Computed values

When Ag2PbO2 (space group C2/c) (+1.2% biaxial strain in the (010) plane) is calculated with r2SCAN+rVV10, the V/N is 17.1 Å^3/atom. As measured, unstrained Ag2PbO2 (C2/c) has a volume of 17.30 Å³/atom (diffraction).

We ran PET-OMat-S (machine-learned potential) on GaPO4 (space group I-4) and found that its V/N is 15.6 Å^3/atom. Experimentally, GaPO4 (P3121) has a volume of 12.74 Å³/atom (293 K, diffraction).

We ran optB86b-vdW on CsIrS2 (space group P-3m1) and found that its V/N is 22.6 Å^3/atom.

We ran PET-OMAD-S (machine-learned potential) on CaF2 (space group Fm-3m) (-0.75% uniaxial strain along [111]) and found that its V/N is 13.2 Å^3/atom. Measurements on unstrained CaF2 (Fm-3m) find a volume of 13.59 Å³/atom (diffraction).